Simulation summary

* cadmium(II) oxide [P63mc], at 16 gigapascals: HSE06 volume 13.7 Å³/atom; vs experiment: CdO (Fm-3m) at ambient pressure: volume 12.94 Å³/atom (diffraction)
* lead monoxide [Pm-3m]: PET-OMat-S (machine-learned potential) volume 16.5 Å³/atom; vs experiment: PbO (P4/nmm): volume 19.64 Å³/atom (2 K, diffraction)
* L10 GaMn [P4/mmm]: r2SCAN+rVV10 (remark: not the ground state; doubtful: it relaxed to a cell whose proportions differ from the given one's by over 8%) volume 14.6 Å³/atom
* AuCuNi6 [P2/m]: PET-OMat-S (machine-learned potential) volume 11.9 Å³/atom
* AuBSe2 [I-42d]: AM05 volume 18.6 Å³/atom
* ordered Ga0.5Al0.5Sb [Cm]: r²SCAN volume 29.2 Å³/atom
* CaLaGdCu6 [P6/mmm]: PET-OMat-S (machine-learned potential) volume 19.8 Å³/atom
* Cu3S5Sc3Se [P31m]: HSE06 volume 18.9 Å³/atom
* CaMn2O3 [Immm]: PET-OMat-S (machine-learned potential) volume 12.3 Å³/atom
* Bi2Ge2O7 [Fd-3m]: HSE06 volume 11.8 Å³/atom
* selenium disulphide [P63/mmc]: r2SCAN+D3(BJ) volume 21.0 Å³/atom
* carborundum [P-4m2], -1% (001) biaxial strain: GFN1-xTB (tight binding) volume 11.2 Å³/atom; vs experiment: unstrained SiC (R3m): volume 10.33 Å³/atom (diffraction)
* AsPd2 [Cmc21], -1.2% (001) biaxial strain: PET-MAD-S 1.6 (machine-learned potential) volume 15.4 Å³/atom; vs experiment: unstrained AsPd2 (Cmc21): volume 14.98 Å³/atom (diffraction)
* Ta2MnCuPt12 [I4/mmm], -1% biaxial strain in the (001) plane: PET-OMat-S (machine-learned potential) volume 15.4 Å³/atom
* Mo5Ti3 [P4/mmm], -1.2% (110) biaxial strain: r²SCAN volume 15.5 Å³/atom
* CaO6SeZr [P312], -1.6% (11-20) biaxial strain: PET-OMAD-S+D3(BJ) (machine-learned potential) volume 12.2 Å³/atom
* Pb3SeTe2 [Cmmm]: PET-OMat-S (machine-learned potential) volume 30.6 Å³/atom
* Heusler AlNbRu2: GGA-PBEsol volume 14.4 Å³/atom; vs experiment: volume 14.43 Å³/atom (diffraction)
* La3Mg2Sn [Cmmm]: GGA-PBEsol volume 29.5 Å³/atom
* Sb3GaN4 [P3m1]: r²SCAN volume 19.0 Å³/atom
* C2H6Cl5SeTa [Cmc21], +2% (001) biaxial strain: rVV10 volume 17.4 Å³/atom
* Al6Co5Pt [Cmmm]: BEEF-vdW volume 12.2 Å³/atom
* Au12SnZn3 [P4/mmm]: PET-OMAD-S (machine-learned potential) volume 16.7 Å³/atom
* CoPtSi2 [Pmc21]: SevenNet-l3i5 (machine-learned potential) volume 13.5 Å³/atom